Task: estimate the DFT (PBEsol) result for ordered Sc0.8Al0.2N (I4/mmm).
Answer: volume per atom 10.7 A^3/atom

Q: What does MACE-MPA-0 (machine-learned potential) give for MgBaLi4Si2 (Pmm2) (-1.2% (100) biaxial strain) (remark: doubtful: it relaxed to a cell whose proportions differ from the given one's by over 8%)?
A: The volume per atom is 20.4 A^3/atom.

Q: What does DFT (PBEsol) give for Ti2SrBaO6 (Amm2) (+0.5% (010) biaxial strain)?
A: The volume per atom is 12.4 A^3/atom.

Q: What does optB88-vdW give for SbTaCl8 (Cmmm) (pressure: 1.5 GPa)?
A: The volume per atom is 25.5 A^3/atom.

Task: estimate the DFT (PBEsol) result for Li4GeCO6 (C2) (pressure: 4 GPa).
Answer: volume per atom 9.2 A^3/atom

Q: What does revPBE give for NbHf3O8 (I-42m)?
A: The volume per atom is 11.5 A^3/atom.

Q: What does PBE+U give for FeGd2SbO7 (Imma)?
A: The volume per atom is 12.9 A^3/atom.

Task: estimate the DFT (PBEsol) result for ordered Hf0.8Zr0.2N (I4/m) (-1.6% (001) biaxial strain).
Answer: volume per atom 11.1 A^3/atom

Q: What does DFT (r2SCAN) give for ZrMoO5 (I4mm)?
A: The volume per atom is 19.4 A^3/atom.

Task: estimate the DFT (PBE) result for ordered Sn0.2Si0.8C (P3m1).
Answer: volume per atom 11.6 A^3/atom

Q: What does DFT (PBEsol) give for TiTaC2 (P4/mmm)?
A: The volume per atom is 10.5 A^3/atom.

Task: estimate the PET-OMAD-S (machine-learned potential) result for GaBSb2 (P-4m2).
Answer: volume per atom 22.7 A^3/atom

Q: What does PET-OMat-S (machine-learned potential) give for NbCrN2 (Fd-3m)?
A: The volume per atom is 9.9 A^3/atom.

Q: What does PET-OMat-S (machine-learned potential) give for Al4NAsSb2 (R3m)?
A: The volume per atom is 23.0 A^3/atom.

Q: What does SevenNet-l3i5 (machine-learned potential) give for CdGePAs (R3m)?
A: The volume per atom is 25.3 A^3/atom.

Q: What does PET-MAD-S 1.6 (machine-learned potential) give for Al4NPSb2 (R3m)?
A: The volume per atom is 21.8 A^3/atom.

Q: What does DFT (PBEsol) give for Bi2NbTaO10 (Pm)?
A: The volume per atom is 15.0 A^3/atom.

Task: estimate the vdW-DF-cx result for Zn2CuNi (Pmmm).
Answer: volume per atom 12.0 A^3/atom

Q: What does WC give for AlGa2AsSb2 (P3m1) (+1.5% (0001) biaxial strain)?
A: The volume per atom is 27.5 A^3/atom.

Task: estimate the PET-OMat-S (machine-learned potential) result for CoPtOSe (R3m) (+0.8% (0001) biaxial strain).
Answer: volume per atom 15.3 A^3/atom

Q: What does DFT (LDA) give for ordered AlSe0.75S0.25 (P3m1) (-1% (0001) biaxial strain)?
A: The volume per atom is 22.9 A^3/atom.

Q: What does SevenNet-0 (machine-learned potential) give for GeHfO4 (Cmmm)?
A: The volume per atom is 11.2 A^3/atom.
When GeHfO4 (I41/a) is measured, the volume is 10.34 Å³/atom (diffraction).

Q: What does PET-OMAD-S (machine-learned potential) give for PbBaTeSe (R3m) (+0.5% uniaxial strain parallel to [0001])?
A: The volume per atom is 34.8 A^3/atom.

Task: estimate the DFT (LDA) result for NiCo3Fe4 (Cmmm) (-0.5% (001) biaxial strain).
Answer: volume per atom 10.5 A^3/atom